{"compound": "hexagonal ordered W₀.₆Mo₀.₄C", "space_group": "P-6m2, no. 187", "method": "r²SCAN-L", "volume [Å³/atom]": 11}
{"compound": "rhombohedral TlAsF₆", "space_group": "R-3, no. 148", "system": "ε_biax = +3% in the (11-20) plane", "method": "r²SCANh", "theoretical band gap [eV]": 6.3}
{"compound": "rhombohedral SrAu", "space_group": "R-3m, no. 166", "method": "HISS+SOC", "density of states within about 0.2 eV of the Fermi level [states/eV per atom]": 0.485, "mean Fermi velocity [10⁵ m/s]": 6.380}
{"compound": "rhombohedral FrLuSe₂", "space_group": "R-3m, no. 166", "system": "ε_biax = +0.8% in the (10-10) plane", "method": "SCAN+rVV10", "volume [Å³/atom]": 32}
{"compound": "cubic ordered Ga₀.₂₅Al₀.₇₅N", "space_group": "P-43m, no. 215", "system": "ε_biax = +1.5% in the (111) plane", "method": "PBEsol on HSE06 bands + SOC", "remark": "doubtful", "hole mobility at 300 K (mean over directions) [cm²/(V s)]": 50.87, "hole mobility at 300 K (normal to the strained plane) [cm²/(V s)]": 119.4}
{"compound": "orthorhombic RuLiO₃", "space_group": "Pmmm, no. 47", "method": "BEEF-vdW", "density of states within about 0.2 eV of the Fermi level [states/eV per atom]": 0.730}
{"compound": "tetragonal RuNiCuAl₂", "space_group": "I4mm, no. 107", "system": "+2.4% strain applied along the [110] axis", "method": "LAK", "density of states within about 0.2 eV of the Fermi level [states/eV per atom]": 0.431}
{"compound": "monoclinic Sb₂Sc₂Se₃STe₂", "space_group": "Cm, no. 8", "method": "rVV10", "volume [Å³/atom]": 28}
{"compound": "triclinic Cs₃RbPd₂TeSe₃", "space_group": "P1, no. 1", "method": "LDA", "remark": "doubtful: it includes the strain energy of another functional's geometry", "energy of mixing from Cs3RbPd2Te4 and Cs3RbPd2Se4 in the C2 structure [meV/atom]": 8.264}
{"compound": "hexagonal PtNi₅", "space_group": "P-6m2, no. 187", "system": "ε_biax = -1.5% in the (0001) plane", "method": "PBEsol", "lowest optical phonon at the zone centre (negative if imaginary) [cm⁻¹]": 50.36}
{"compound": "hexagonal MnCoGe", "system": "ε_biax = +2.4% in the (10-10) plane", "method": "r2SCAN", "theoretical band gap [eV]": 0.0}
{"compound": "monoclinic AlB₂N₃", "space_group": "Cm, no. 8", "system": "-3% axial strain along [100] at fixed cross-section", "method": "vdW-DF-cx", "energy relative to the unstrained cell [meV/atom]": 6.115, "uniaxial stress, positive in tension [GPa]": -7.723}
{"compound": "monoclinic ordered In₀.₅Ga₀.₅Se", "space_group": "Cc, no. 9", "method": "SevenNet-l3i5 (machine-learned potential)", "bulk modulus [GPa]": 19}
{"compound": "cubic Mg₂ScZn", "space_group": "F-43m, no. 216", "method": "HSE06", "theoretical band gap [eV]": 0.0}
{"compound": "cubic HfAgCuIn", "space_group": "F-43m, no. 216", "method": "LDA", "volume [Å³/atom]": 17}
{"compound": "tetragonal TiNi₆In", "space_group": "P4/mmm, no. 123", "method": "PBEsol", "remark": "without LO-TO splitting", "highest zone-center phonon frequency [cm-1]": 285}
{"compound": "cubic PtGe₂", "space_group": "Fm-3m, no. 225", "system": "in the unit cell of PtSn₂", "method": "PBEsol", "density of states within about 0.2 eV of the Fermi level [states/eV per atom]": 0.543, "mean Fermi velocity [10⁵ m/s]": 7.036}
{"compound": "monoclinic K₂YBiS₄", "space_group": "P2/m, no. 10", "method": "PET-OMAD-S (machine-learned potential)", "volume [Å³/atom]": 26}
{"compound": "tetragonal K₂TlInCl₈", "space_group": "I-4, no. 82", "method": "r²SCAN+rVV10", "energy of mixing from KTlCl4 and KInCl4 in the I41/a structure [meV/atom]": 0.342}
{"compound": "orthorhombic GaInSb₂Te₆", "space_group": "Imm2, no. 44", "method": "PBEsol", "lowest optical phonon at the zone centre (negative if imaginary) [cm⁻¹]": 28.65}
{"compound": "monoclinic ZrNbN₂", "space_group": "C2/m, no. 12", "method": "HSE06", "volume [Å³/atom]": 11}
{"compound": "hexagonal BaRh₃Ga₂", "space_group": "P6/mmm, no. 191", "method": "r2SCAN", "theoretical band gap [eV]": 0.0}
{"compound": "trigonal Se", "space_group": "P3121", "system": "-2.25% biaxial strain in the (10-10) plane", "method": "r²SCAN+D3(BJ)", "volume [Å³/atom]": 27, "lab value": "unstrained Se (P3121): volume 26.10 Å³/atom (diffraction)"}
{"compound": "Zr2TiCu", "space_group": "P4/mmm", "system": "+3% biaxial strain in the (100) plane, other dimensions held", "method": "HSE06", "remark": "without LO-TO splitting", "highest zone-center phonon frequency [cm-1]": 219}